Computed values

When simple hexagonal silicon (input structure: Cmcm, No. 63) is calculated with DFT-r2SCAN, the mean atomic volume is 14.9 Å3/atom. When Si (Fd-3m) is measured, the volume is 20.02 Å³/atom (298 K, diffraction).
When CsRb2Ag3As2 (R-3m) (biaxial ε_∥ = -3%, (0001) plane) is calculated with DFT-r2SCAN, the mean atomic volume is 29.8 Å3/atom.
When MgCd3STe3 (P3m1) is calculated with N12, the effective mass of electrons is 0.11 mₑ.
We ran DFT-PBEsol on FeCo6Sb (P4/mmm) and found that its enthalpy of formation is 0.05 eV per atom.
When V2Pt3 (Immm) (at p = 4.5 GPa) is calculated with MEAM (force field), the mean atomic volume is 14.0 Å3/atom.
When Na3AuS2 (R32) is calculated with DFT-r2SCAN, the enthalpy of formation is -0.85 eV per atom.
We ran DFT-r2SCAN on HfZrSiO6 (P3m1) (cell parameters taken from HfZrTiO6) and found that its effective mass of electrons is 1.62 mₑ.
When Cu2B2S3Se (P1) is calculated with DFT-r2SCAN, the harmonic average of the effective mass of holes over crystal directions is 0.533 mₑ and the energy measured from that of the C2 ordering with an unlike-pair fraction of 50% is 3.186 meV per atom.
When La4Zn2Al (R-3m) is calculated with DFT-r2SCAN, the mass per unit volume is 5.848 g cm⁻³, the mean nearest-neighbour (NN) spacing is 3.162 Å, the unit cell dimension a is 5.254 Å, the c lattice constant is 25.42 Å and the avg. 1NN shell distance (La site) is 3.363 Å.
We ran DFT-r2SCAN on Ni2In-type MnNiSi (at p = 1.5 GPa) (remark: doubtful) and found that its μ_orb of the most magnetic element is 0.005 Bohr magnetons.
We ran DFT-PBEsol on WC-type niobium nitride (P-6m2) (+2.25% shear, axes [1-100] and [0001]) and found that its DOS near E_F (about ±0.2 eV) is 0.127 states/eV per atom, its energy relative to the unstrained structure is 3.945 meV per atom and its stress in shear is 5.269 GPa.
When Pt2Pd3 (I4/mmm) is calculated with EAM (force field), the G_VRH is 62.22 GPa, the Young's modulus E in the Hill approximation is 172.5 GPa, the C11 is 355.9 GPa, the C12 is 184.7 GPa, the C13 is 225.2 GPa and the C33 is 299.1 GPa.
We ran PET-OMat-S (machine-learned potential) on BaNbB4 (P6/mmm) and found that its K_0 is 156 GPa.
We ran DFT-r2SCAN on beta-aluminum titanate (Cmcm) (biaxial ε_∥ = -1.2%, (001) plane) and found that its distance from oxygen to the furthest atom in its first coordination sphere is 2.154 Å and its (001) out-of-plane strain is 1.024 %.
We ran DFT-HSE06 on Pb4Sn2S3Se3 (Cm) (biaxial ε_∥ = -1%, (100) plane) and found that its unit cell dimension a is 22.35 Å, its cell length b is 4.209 Å, its c lattice constant is 7.405 Å, its mass per unit volume is 7.054 g cm⁻³, its mean nearest-neighbour (NN) spacing is 2.831 Å and its d_min(Se–first shell) is 2.791 Å.
When a two-dimensional crystal of SnSeTe (strained +1% along both in-plane axes) is calculated with SCAN, the calculated band gap E_g is 0.00 eV.